{"compound": "cubic gallium antimonide", "system": "ε_biax = +3% in the (001) plane", "method": "DFT (PBEsol)", "volume [Å³/atom]": 29.4}
{"compound": "BiHfCl", "system": "two-dimensional (2D) nanosheet", "method": "DFT (PBE)", "lowest optical phonon at the zone centre (negative if imaginary) [cm⁻¹]": 34.93}
{"compound": "CoFeMn2", "space_group": "Pmm2", "system": "uniaxially strained by +2% along [001], zero transverse strain", "method": "DFT (PBE)", "remark": "doubtful", "mean distance to the nearest neighbour [Å]": 2.430, "shortest distance from Mn to its first shell of neighbours [Å]": 2.428, "longest distance from Mn to its first shell of neighbours [Å]": 2.559}
{"compound": "HgNa2O2", "space_group": "I4/mmm", "system": "+1.2% [100]/[001] shear strain", "method": "DFT (PBE)", "remark": "without LO-TO splitting", "highest zone-center phonon [cm-1]": 596}
{"compound": "thallium bismuth sulfide", "space_group": "R-3m", "system": "under 1 GPa", "method": "DFT (r2SCAN)", "melting point [K]": 1129, "experiment": "TlBiS2 (R-3m) at ambient pressure: melting point = 1013 K"}
{"compound": "Al6Zn2GdMg4", "space_group": "Immm", "method": "PBE+U", "largest spin moment on one atom [μB]": 6.950}
{"compound": "Rh2W2C", "space_group": "R-3m", "method": "PET-OMAD-S (machine-learned potential)", "elastic constant C44 [GPa]": 103.2}
{"compound": "tungsten disulfide", "system": "two-dimensional (2D) nanosheet", "method": "LDA (VWN)", "computed smallest direct gap [eV]": 1.782}